First-principles data

MnAl2Te4 (I-42m), +3.38% shear strain between [001] and [110] by HSE -> highest zone-centre vibration of the computed cell 372.4 cm⁻¹, largest spin moment on one atom 4.609 μB, energy relative to the unstrained cell 1.995 meV/atom, shear stress 0.589 GPa
thortveitite-type Sc2Ge2O7 (No. 12), +0.75% biaxial strain in the (100) plane by HSE -> lattice constant a 6.502 Å, lattice constant b 8.785 Å, lattice constant c 4.960 Å, density 4.177 g/cm³, mean distance to the nearest neighbour 1.806 Å, shortest distance from Ge to its first shell of neighbours 1.722 Å
NaRbK2OI2 (No. 107) by GGA-PBEsol -> mean electron mass 0.33 m_e
Y3Ge2 (R-3m) by DFT-LDA -> lowest optical phonon at the zone centre (negative if imaginary) 73.25 cm⁻¹
BeCuAgGeTe4 (No. 82) by r²SCAN -> density of states within about 0.2 eV of the Fermi level 0.144 states/eV per atom
Y6NbSe12 (R-3) by r²SCAN -> energy of formation -1.78 eV/atom
CaIn2GaAl (No. 119) by r²SCAN -> density of states within about 0.2 eV of the Fermi level 0.222 states/eV per atom, Drude plasma energy (mean over directions) 4.376 eV, Drude plasma energy (in the basal plane) 5.078 eV, Drude plasma energy (along c) 2.421 eV, resistivity times mean free path, ρλ (mean over directions) 24.00 10⁻¹⁶ Ω m², resistivity times mean free path, ρλ (in the basal plane) 18.25 10⁻¹⁶ Ω m²
LaNiCuGa (No. 160), +3% uniaxial strain along [1-100], other dimensions held by HSE03 -> calculated band gap 0.00 eV
beta-W-type Nb3In, -0.5% biaxial strain in the (110) plane by DFT-LDA -> volume 17.9 Å³/atom; vs experimental value: unstrained Nb3In (Pm-3n): volume = 18.64 Å³/atom (diffraction)
Ti2Si3C5 (No. 156) by GGA-PBEsol -> mean electron mass 0.86 m_e
LaIrIn5 (No. 123) by SCAN -> density of states within about 0.2 eV of the Fermi level 0.305 states/eV per atom
ZrIr2Zn (No. 123), +0.75% biaxial strain in the (110) plane by r2SCAN+SOC -> density of states within about 0.2 eV of the Fermi level 0.220 states/eV per atom, mean Fermi velocity 5.472 10⁵ m/s, energy relative to the unstrained cell 2.147 meV/atom, mean in-plane stress, positive in tension 3.009 GPa